We ran PBE+U on Mg2GdYNi8 (R3m) and found that its atomic volume is 14.3 Å^3/atom. When Cd2Hg2SeSTe2 (Pmm2) is calculated with Stillinger-Weber (force field), the atomic volume is 29.9 Å^3/atom. We ran PET-OMat-S (machine-learned potential) on LiFeNbO4 (Imma) and found that its atomic volume is 12.1 Å^3/atom. We ran PBE on CaCo9Zn2 (R-3m) and found that its atomic volume is 13.1 Å^3/atom. When rhombohedral BiAlO3 (R3c) is calculated with LDA, the atomic volume is 10.6 Å^3/atom. When 4H-Cu (P63/mmc) is calculated with PBEsol, the atomic volume is 11.3 Å^3/atom. In the lab, Cu (Fm-3m) shows a volume of 11.81 Å³/atom (diffraction). We ran PBE on D0a NbNi3 (-3% equibiaxial strain in (001)) and found that its atomic volume is 12.0 Å^3/atom. When unstrained NbNi3 (Pmmn) is measured, the volume is 12.32 Å³/atom (diffraction). When ZrGeTe4 (Cmc2_1) is calculated with rev-vdW-DF2, the atomic volume is 29.6 Å^3/atom. In the lab, ZrGeTe4 (Cmc21) shows a volume of 29.04 Å³/atom (150 K, diffraction).